| crystal | space group | system | expt. | functional | remark | result |
|---|---|---|---|---|---|---|
| ThBeSi | P-6m2, hexagonal | - | - | phonons alone in r2SCAN, at 300 K | - | electron mean free path λ at 300 K (r2SCAN) 28.6 nm |
| Ra2IBrF2 | P21/m, monoclinic | - | - | DFT (r2SCAN) | - | ΔEf -3.2 eV/atom |
| Ra2BaI3F3 | Cmme, orthorhombic | - | - | DFT (r2SCAN) | - | static dielectric constant ε0 9 |
| WO3 | Cc | - | WO3 (P21/c): refractive index 2.5 (single crystal, 298 K, mean of principal indices, modified Chaulnes method), size of the birefringence 0.42 (single crystal, 298 K, maximum birefringence, modified Chaulnes method) | r2SCAN, of the electrons alone, at long wavelengths | - | optical index n 2.096; birefringence 0.008 |
| SrUON2 | P4/mmm, tetragonal | - | - | DFT (r2SCAN) | without LO-TO splitting | highest phonon wavenumber at q = 0 (without LO–TO splitting) 526 cm-1 |
| cubic perovskite sodium magnesium fluoride | - | - | - | hybrid DFT (HSE06) | - | magnetic moment 0.0 μB per atom |
| Cs2GaBiH2 | Imm2, orthorhombic | - | - | r2SCAN+rVV10 | - | calculated EP at the smallest direct gap 6.72 eV; calculated absorption onset relative to the band gap 0.15 eV |
| Y2SnSbTe2 | P-4m2 | - | - | r2SCAN+rVV10 | - | ΔEf -1.2 eV/atom |
| ZnAlSbTe | Pmn21 | - | - | r2SCAN+rVV10 | - | volume per atom 29 Å3/atom |
| La2CeO5 | Imm2, orthorhombic | non-spin-polarized | - | DFT (r2SCAN) | - | calculated VBM–CBM gap 2.3 eV |
| CaZrH6 | Pm-3, cubic | - | - | DFT (r2SCAN) | - | volume per atom 8 Å3/atom |
| zinc imide | Pca21, orthorhombic | - | - | rev-vdW-DF2 | - | magnetic moment 0.0 μB per atom |
| Ca2Ti3O8 | C2/m, monoclinic | - | - | DFT (r2SCAN) | - | magnetic moment 0.0 μB per atom |
| CaSn3 | Pm-3m, cubic | - | formation enthalpy -0.4662 eV/atom (powder, 298 K, experimental value quoted from Kubaschewski and Villa) | DFT (r2SCAN) | - | ΔEf -0.4 eV/atom |
| NaHfF5 | Pnma, orthorhombic | - | - | DFT (r2SCAN) | without LO-TO splitting | highest phonon wavenumber at q = 0 (without LO–TO splitting) 611 cm-1 |
| CrB-type ThRu | - | - | - | r2SCAN, for the best-conducting or the mean polarisation | - | ħω_p of the lowest plasmon (most conductive polarisation or polarisation average) 13.12 eV |
| ordered Na0.2Li0.8I | Cmc21, orthorhombic | - | - | r2SCAN+rVV10 | - | ΔEf -1.4 eV/atom |
| rhenium sulfide selenide | P-1, triclinic | - | ReSeS (alloy, P-1): optical gap 1.39 eV (exciton peak in optical absorption) | hybrid DFT (HSE06) | - | calculated VBM–CBM gap 1.6 eV |
| Pt2CuAl4 | R-3m, rhombohedral | - | - | DFT (r2SCAN) | - | minimum principal-axis plasma energy ħω_p,min 6.74 eV; solar absorptivity of a planar surface 27 %; LSPR quality factor −ε′/ε″ (λ = 633 nm) 2.61; 633 nm reflectivity 81 %; visible light transmission (VLT) at 10 nm film thickness 65 % |
| Na5Mg7Ag2Sb7 | Pm, monoclinic | - | - | DFT (r2SCAN) | - | magnetic moment 0.0 μB per atom |
| Ti6OsSb | P4/mmm, tetragonal | - | - | DFT (r2SCAN) | - | ΔEf -0.4 eV/atom |
| mercury(II) tellurite | P21, monoclinic | - | - | DFT (r2SCAN) | - | clamped-ion dielectric permittivity ε(∞) 5.13 |
| YRuH3 | Cmcm, orthorhombic | - | - | DFT-PBEsol | - | magnetic moment 0.0 μB per atom |
| RaSrThSnO6 | R3, rhombohedral | - | - | r2SCAN+rVV10 | - | magnetic moment 0.0 μB per atom |